First-principles data

Experiment gives As2Te3 (C2/m) a band gap of 1.0 eV (298 K). With QSGW, we obtain for beta-As2Te3 [R-3m] a lowest direct quasiparticle bandgap at the QSGW level of 0.34 eV.

Calculations on Hg2Cd2ZnSe5 [I-4m2] with QSGW yield a lowest direct quasiparticle bandgap at the QSGW level of 1.22 eV.

With QSGW, we obtain for InAl2N3 [Cmc21] a lowest direct quasiparticle bandgap at the QSGW level of 4.64 eV.

With QSGW, we obtain for chalcopyrite BeSnAs2 a lowest direct quasiparticle bandgap at the QSGW level of 1.95 eV.

With QSGW, we obtain for ilmenite-type MgSnO3 [R-3] a lowest direct quasiparticle bandgap at the QSGW level of 6.95 eV.

With QSGW, we obtain for Ba3GaN3 [P63/m] a lowest direct quasiparticle bandgap at the QSGW level of 2.04 eV.

With QSGW, we obtain for orthorhombic perovskite SrZrO3 [Pnma] a lowest direct quasiparticle bandgap at the QSGW level of 7.19 eV.

Experiment gives In3GaAs4 (alloy, F-43m) a band gap of 0.57 eV (13 K, photoluminescence). Calculations on luzonite-type In3GaAs4 [P-43m] with QSGW yield a lowest direct quasiparticle bandgap at the QSGW level of 0.72 eV.